crystal & symmetry & case & theory & calculated band gap [eV] & experimental value \\
\hline
defect chalcopyrite Ga$_{2}$HgSe$_{4}$ & - & - & DFT-LDA & 0.82 & band gap = 1.95 eV \\
GaIn3PAs3 & Amm2 & - & DFT-LDA & 0.00 & - \\
Ga$_{2}$In$_{3}$As$_{5}$ & Cm & biaxially strained by -2% in the (100) plane & SCAN & 0.00 & - \\
RuMo & P-6m2 & uniaxial [11-20] strain of +2%, laterally clamped & DFT (r2SCAN) & 0.00 & unstrained Mo0.5Ru0.5 (alloy): band gap = 0 eV (a metal, no gap) \\
Co$_{6}$MoTa & P-6m2 & -2.25% biaxial strain parallel to (0001), zero out-of-plane strain & revPBE & 0.00 & - \\
V$_{2}$TaN$_{3}$ & I4/mmm & - & DFT (r2SCAN) & 0.00 & - \\
cubic ZrMgF$_{6}$ & - & at p = 10 GPa & HSE06@PBE & 9.85 & - \\
PbAs2Se2Te2 & R-3m & on the lattice of PbAs2S2Te2 & hybrid DFT (HSE06) & 0.48 & - \\
tetragonal TiSrO$_{3}$ & - & - & GW (G₀W₀@PBE) & 3.47 & band gap = 3.25 eV (perovskite, single crystal, 8 K, time-gated photoluminescence) \\
InLuO$_{3}$ & C2/m & - & DFT (PBE) & 2.48 & - \\
Hf$_{3}$ZrO$_{8}$ & Cm & - & DFT-LDA & 4.21 & - \\
GeSi$_{2}$O$_{6}$ & C222 & under uniaxial strain of -1% in the [100] direction & HSE06@PBE & 6.67 & - \\
TlMo$_{3}$Te$_{3}$ & P6$_{3}$/m & biaxially strained by -1.5% in the (10-10) plane & hybrid DFT (HSE06) & 0.00 & - \\
W$_{3}$TaS$_{6}$Te$_{2}$ & P3m1 & under uniaxial strain of +0.75% in the [1-100] direction & PBE+D3(BJ) & 0.00 & - \\
LuLaO$_{3}$ & P3m1 & -2.4% biaxial strain parallel to (0001), zero out-of-plane strain & HSE06@PBE & 6.04 & unstrained LuLaO3 (perovskite, Pnma): optical gap = 5.6 eV \\
ZrHf$_{5}$N$_{6}$ & P-6m2 & biaxially strained by -3% in the (0001) plane & DFT (r2SCAN) & 0.00 & - \\